MACE-MPA-0 (machine-learned potential) run on PdPt5Ga2 [I4/mmm] finished: bulk modulus = 197 GPa
HSEsol run on Al₃InAsSb₃ [R3m, rhombohedral], (112̄0) surface, 13.0 Å thick film finished: computed smallest direct gap = 0.777 eV
DFT (LDA) run on Sc₅AlN₆ (scandium aluminum nitride) [C2/m, monoclinic], substitutional O on the N site (ON) (next to 6 Sc), 1/12 substitution (remark: doubtful: it includes the strain energy of another functional's geometry) finished: substitution energy = -2.95 eV
DFT-PBEsol run on tin(II) sulfide [Pnma, orthorhombic] finished: lattice constant a = 11.14 Å, lattice constant b = 3.989 Å, lattice constant c = 4.228 Å, density = 5.332 g/cm³, mean distance to the nearest neighbour = 2.625 Å, shortest distance between two atoms = 2.625 Å; vs measured: a = 11.19, b = 3.98, c = 4.33 Å (295 K, synchrotron powder XRD, on the paper's own axes), density 5.22 g/cm³ (orthorhombic, 298 K)